Computed values

| compound | symmetry | system | method | result | expt. |
|---|---|---|---|---|---|
| cubic SrF2 | Fm-3m | - | DFT (PBEsol) | lattice constant a 5.767 Å; density 4.349 g/cm³; mean distance to the nearest neighbour 2.497 Å | a = 5.804 Å (cubic, X-ray powder diffraction), density 4.24 g/cm³ (fluorite) |
| CuAu I | - | - | DFT (PBEsol) | lattice constant a 2.841 Å; lattice constant c 3.522 Å; density 15.22 g/cm³; mean distance to the nearest neighbour 2.671 Å; shortest distance from Au to its first shell of neighbours 2.671 Å; longest distance from Au to its first shell of neighbours 2.841 Å | a = 2.8, c = 3.67 Å (diffraction); CuAu (tetra-auricupride, P4/mmm): density 15.03 g/cm³ |
| Ga3InP4 | P-4m2 | - | DFT (PBEsol) | lattice constant a 3.915 Å; lattice constant c 11.14 Å; density 4.357 g/cm³; mean distance to the nearest neighbour 2.384 Å | - |
| AlB2-type YB2 | - | - | DFT (PBEsol) | lattice constant a 3.274 Å; lattice constant c 3.821 Å; density 5.174 g/cm³; mean distance to the nearest neighbour 2.156 Å; mean distance from Y to its 12 nearest neighbours 2.688 Å | a = 3.3 Å (AlB2 type), density 5.05 g/cm³ (AlB2 type, calculated from lattice parameters) |
| Mg2BaAs2 | C2/m | - | DFT (PBEsol) | lattice constant a 7.730 Å; lattice constant b 4.465 Å; lattice constant c 7.655 Å; density 4.221 g/cm³; mean distance to the nearest neighbour 2.822 Å; mean distance from As to its 4 nearest neighbours 2.704 Å | - |
| Nb2TaHfN4 | P4mm | - | r2SCAN meta-GGA | lattice constant a 3.102 Å; lattice constant c 9.086 Å; density 11.42 g/cm³; mean distance to the nearest neighbour 2.208 Å | - |
| NiB | Cmcm | -3.6% biaxial strain in the (100) plane | DFT (PBEsol) | lattice constant a 3.015 Å; lattice constant b 7.043 Å; lattice constant c 2.861 Å; density 7.598 g/cm³; mean distance to the nearest neighbour 1.867 Å; shortest distance from B to its first shell of neighbours 1.735 Å | NiB (oC8, Cmcm): a = 2.93 Å (on the paper's own axes); unstrained NiB (CrB type, Cmcm): density 7.13 g/cm³ |
| fcc Zr | - | - | DFT (PBEsol) | lattice constant a 4.466 Å; density 6.801 g/cm³; mean distance to the nearest neighbour 3.158 Å; mean distance from Zr to its 12 nearest neighbours 3.158 Å | Zr (P63/mmc): density 6490 kg/m³ (343 K) |